DFT results

| formula | symmetry | system | theory | calculated lowest direct bandgap [eV] | expt. |
|---|---|---|---|---|---|
| InAl2GaSe6 | - | sheet, +3.6% biaxial strain in its plane | PBE+D3(BJ) | 0.599 | - |
| LiBe2BO3F2 | R32 | - | HSE06@PBE | 8.075 | - |
| KCuTiN2 | P-4m2 | -0.5% biaxial strain in the (001) plane | DFT-PBEsol | 1.387 | - |
| beta-lithium gallate | - | biaxially strained by +1% in the (010) plane | HSE06@PBE | 4.785 | unstrained LiGaO2 (Pna21): band gap = 5.6 eV (powder, optical band gap) |
| layered hexagonal aluminum nitride | - | biaxially strained by +1.5% in the (10-10) plane | GW (G₀W₀@PBE) | 4.535 | AlN (F-43m): smallest direct gap = 5.93 eV (film, spectroscopic ellipsometry) |
| monoclinic ordered Cd₀.₅Zn₀.₅Cl₂ | C2/m, monoclinic | [010], [001] shear strain component = +1.5% | HSE06@PBE | 5.199 | - |
| BaCaZr2O6 | P4/mmm | on the lattice of SrCaZr2O6 | HSE06@PBE | 5.187 | - |
| orthorhombic RbAuSe | Cmcm, orthorhombic | [001], [010] shear strain component = +3% | r2SCAN+D3(BJ) | 2.250 | - |